Simulation summary

Crystal & Symmetry & System & Method & Remark & Result & expt. \\
\hline
Ag2CsTe2 & No. 129 & - & r²SCAN & - & ρ 6.60 g/cm^3; energy above the convex hull of competing phases 47 meV/atom; density of states at the Fermi level 0.18 per eV per atom & - \\
HfZr3C4 & R-3m & - & r²SCAN & - & modulus of elasticity in shear 177 GPa; tensile modulus 424 GPa & - \\
theta-CuAl2 & I4/mcm & - & PBEsol & - & mean atomic volume 14 Å³/atom & volume = 14.96 Å³/atom (diffraction) \\
AlAuTe2 & No. 122 & - & HSE06 with spin-orbit coupling & - & calculated energy gap 1.0 eV & - \\
Zr3SnO8 & P-43m & - & HSE06 & - & calculated E_g^dir 5.81 eV; calculated E_gap with SO coupling 5.77 eV & - \\
Ni2Fe5Nb4Si(010) surface & No. 12 & - & r²SCAN & - & workfunction 4.2 eV & - \\
Mg21Ta10N30 & Cm & - & PBEsol & - & calculated energy gap 0.0 eV & - \\
BN (boron nitride) & No. 42 & - & r2SCAN+rVV10, without spin-orbit coupling, averaged at 300 K, over all directions & - & ⟨m_h*⟩ 0.93 mₑ & - \\
Os3Ru & No. 59 & - & r²SCAN & - & E_form 0.0 eV per atom & - \\
BeMn2Si3 & No. 109 & - & r²SCAN & - & E_form -0.3 eV per atom & - \\
RhBi4 & Ia-3d & - & r2SCAN+rVV10 & - & E_form -0.1 eV per atom & - \\
inverse perovskite PbSr3O(110) surface & - & - & r²SCAN & - & r2SCAN molecular adsorption energy of NH3 -0.65 eV & - \\
LiCdInO3 & Imm2 & - & r²SCAN & - & ρ 6.63 g/cm^3; energy above the convex hull of competing phases 28 meV/atom; cohesive energy of the solid 3.94 eV per atom & - \\
W3HfNiO12 & No. 148 & - & HSE06 & the magnetic order is undecided & net magnetic moment μ 0.1 μB/atom & - \\
La2ScZr4S10 & C2/m & - & r²SCAN & - & E_form -2.1 eV per atom & - \\
TaTiC & No. 109 & - & r²SCAN & - & bulk modulus B_0 205 GPa & - \\
Be3HgBr6 & No. 148 & - & r2SCAN+rVV10 & - & modulus of elasticity in shear 6 GPa; tensile modulus 15 GPa & - \\
AgInS2 (silver indium sulfide) & No. 33 & (100) surface & r2SCAN+rVV10 & - & surface energy 0.6 J m⁻² & - \\
Be2Si2C3 & No. 119 & - & G₀W₀@r2SCAN & - & calculated lowest direct G₀W₀ quasiparticle gap including SOC 1.49 eV; calculated difference between the direct and fundamental band gaps (G0W0+SOC) 0.05 eV & - \\
Be2ZnTe3 & No. 9 & - & r²SCAN & - & ρ 5.27 g/cm^3; energy above the convex hull of competing phases 10 meV/atom; cohesive energy of the solid 3.14 eV per atom & - \\
TaIrSn & F-43m & (110) surface & r2SCAN+rVV10 & - & surface energy 2.6 J m⁻² & - \\
ZnCuRbS2 & No. 119 & - & r2SCAN+rVV10 & - & net magnetic moment μ 0.0 μB/atom & - \\
Sc15Zr21B4C36 & P4/mmm & (001) surface & r²SCAN & - & surface energy 1.5 J m⁻² & - \\
Li3I2Br & No. 36 & - & r2SCAN+rVV10 & - & modulus of elasticity in shear 6 GPa; tensile modulus 16 GPa & - \\